Simulation summary

HfS<sub>2</sub>SnTe<sub>2</sub> in P2/m | r²SCAN+D3(BJ) | average volume per atom: 27 Å³ per atom
Mg2TiAu3 in P4/mmm | PBEsol | average volume per atom: 17 Å³ per atom
ordered LaRuSn<sub>0.5</sub>Si<sub>0.5</sub> in P4mm | MACE-MPA-0 (machine-learned potential) | average volume per atom: 23 Å³ per atom
AuCsS in Cmcm | PBEsol | average volume per atom: 33 Å³ per atom
C<sub>2</sub>CrMo<sub>3</sub>N<sub>2</sub> in P3m1 | PBEsol | average volume per atom: 9 Å³ per atom
SiTi<sub>5</sub> in Cmmm | r²SCAN+D3(BJ)-ATM+SOC | average volume per atom: 16 Å³ per atom
C<sub>3</sub>IrNP<sub>2</sub>Sr<sub>3</sub> in Pm | r2SCAN | average volume per atom: 22 Å³ per atom
GeSiTi in P2/c | r2SCAN | average volume per atom: 15 Å³ per atom
C<sub>2</sub>Ga<sub>2</sub>TaV<sub>3</sub> in P3m1 | PBEsol | average volume per atom: 12 Å³ per atom
FrLuS<sub>2</sub> in R-3m | PBEsol | average volume per atom: 27 Å³ per atom
Al<sub>2</sub>Se<sub>3</sub> in Cmc2<sub>1</sub> | PET-OMat-S+D3(BJ) (machine-learned potential) | average volume per atom: 23 Å³ per atom; vs measured: Al2Se3 (Cc): volume 24.63 Å³/atom (diffraction)
AuIn<sub>2</sub> in I4/mcm | PET-OMat-S (machine-learned potential) (remark: doubtful: it relaxed to a cell whose proportions differ from the given one's by over 8%) | average volume per atom: 24 Å³ per atom; vs measured: AuIn2 (Fm-3m): volume 22.91 Å³/atom (diffraction)
Ti2Ta2Pt4Al3Cu5 in Fmm2 | PET-OMat-S (machine-learned potential) | average volume per atom: 15 Å³ per atom
ordered K<sub>2</sub>PtTe<sub>1.5</sub>Se<sub>0.5</sub> in Cm | PET-OMAD-S (machine-learned potential) | average volume per atom: 31 Å³ per atom
ordered ZnSnAs<sub>1.5</sub>Sb<sub>0.5</sub> in P1 | PET-MAD-S 1.6+D3(BJ) (machine-learned potential) | average volume per atom: 26 Å³ per atom
BaGaGe<sub>2</sub>Pd in Fmm2 | PET-OMAD-S (machine-learned potential) | average volume per atom: 21 Å³ per atom
Ru<sub>5</sub>SnTi<sub>4</sub> in P4/mmm | PBEsol | average volume per atom: 15 Å³ per atom
Pd<sub>4</sub>ScSn<sub>2</sub>Y in R-3m | r2SCAN | average volume per atom: 18 Å³ per atom
Ti2In5 in P4/mbm | PET-OMat-S (machine-learned potential) | average volume per atom: 22 Å³ per atom
VFe2Pd4Pt2 in C2/m | MACE-MPA-0 (machine-learned potential) | average volume per atom: 15 Å³ per atom
Ca<sub>3</sub>Pd<sub>4</sub>Sn<sub>2</sub> in C2/m | SevenNet-l3i5 (machine-learned potential) | average volume per atom: 23 Å³ per atom
Ni<sub>4</sub>Pt<sub>8</sub>TaV<sub>3</sub> in I222 | MACE-MPA-0 (machine-learned potential) | average volume per atom: 14 Å³ per atom
B<sub>2</sub>V<sub>3</sub> in P4/mbm | r2SCAN | average volume per atom: 10 Å³ per atom; vs measured: volume 10.02 Å³/atom (diffraction)
W2Mn4GeSi in P4/mmm | MACE-MPA-0 (machine-learned potential) | average volume per atom: 12 Å³ per atom